{"formula": "ZrTa2C2", "sg": "Immm, No. 71", "xc": "r2SCAN", "bulk modulus K [GPa]": 218}
{"formula": "MgTiN2", "sg": "P4/mmm, No. 123", "xc": "r2SCAN", "ρ [g/cm3]": 4.34, "formation energy ΔEcp relative to the most competing phases [meV per atom]": 139, "atomisation energy per atom [eV atom⁻¹]": 5.42, "density of states at the Fermi level [per eV per atom]": 0.10}
{"formula": "Li3Ni2TiO6", "sg": "C2, No. 5", "xc": "r2SCAN+U", "modulus of rigidity [GPa]": 76, "Young's modulus E [GPa]": 191}
{"formula": "Hg2Be2AuAlTe6", "sg": "C2, No. 5", "case": "interstitial hydrogen atom (H_i)", "xc": "r2SCAN+rVV10, against HSE06's band edges", "donor transition level below the conduction band minimum [eV]": 0.75, "EA − EV [eV]": 0.74, "deepest defect level measured from the nearest band edge [eV]": 0.74, "formation energy of interstitial H⁺ with the Fermi level at the valence band maximum [eV]": 1.04}
{"formula": "CuMgZn2AlSe2S3", "sg": "C2221", "case": "As on Se's site", "xc": "the study of a defect (r2SCAN, against HSE06's band edges, with one trapped carrier's self-interaction removed)", "defect formation energy E_f (EF at midgap, most favorable chemical potentials) [eV]": 0.81}
{"formula": "NaCa3SiS3", "sg": "Pban, No. 50", "case": "(011) slab", "xc": "r2SCAN", "surface formation energy [J m⁻²]": 0.55}
{"formula": "Hf3Sn2O8", "sg": "P21/c, No. 14", "xc": "r2SCAN", "formation energy per atom [eV atom⁻¹]": -3.04}
{"formula": "Mg3Al6Mo4Se6S14", "sg": "P3, No. 143", "xc": "HSE06", "calculated electronic band gap [eV]": 0.59}
{"formula": "Ca2Cu9Ti8Ru4O36", "sg": "Immm, No. 71", "xc": "r2SCAN", "modulus of rigidity [GPa]": 106, "Young's modulus E [GPa]": 275}
{"formula": "orthorhombic gadolinium pyrosilicate", "sg": "Pnma, No. 62", "xc": "r2SCAN+rVV10", "bulk modulus K [GPa]": 119}
{"formula": "Ca6RhCu5As6", "sg": "P-62m, No. 189", "case": "(11-22) slab", "xc": "the study of adsorption in HSE06+D4 (starting from r2SCAN's structures)", "HSE06+D4 adsorption energy of carbon [eV]": 2.87}
{"formula": "KNaNb2Te4", "sg": "P-3m1, No. 164", "xc": "r2SCAN+rVV10", "bulk modulus K [GPa]": 51}
{"formula": "molybdenum diphosphide", "sg": "Pm, No. 6", "xc": "PBEsol", "bulk modulus K [GPa]": 102, "measured": "MoP2 (Cmc21): bulk modulus = 238 GPa (equation-of-state fit to compression data)"}
{"formula": "MnIrTe", "sg": "F-43m, No. 216", "case": "(331) slab", "xc": "r2SCAN", "surface formation energy [J m⁻²]": 0.94}
{"formula": "BeHfO3", "sg": "C2/m", "xc": "a learned potential, on a structure that the potential relaxed and DFT didn't", "mean atomic volume of the structure optimised with a machine-learned potential and not with DFT [Å^3/atom]": 10.20, "MLIP formation energy (MLIP-relaxed structure, no DFT relaxation) [eV atom⁻¹]": -3.407, "MLIP energy above competing phases (MLIP-relaxed structure, no DFT relaxation) [meV per atom]": 196}
{"formula": "Nb4RuPt3", "sg": "I4/mmm", "case": "(101) surface, sites: 2", "xc": "RPA, on RPBE's structures", "adsorption energy of CO in the random phase approximation [eV]": -1.89}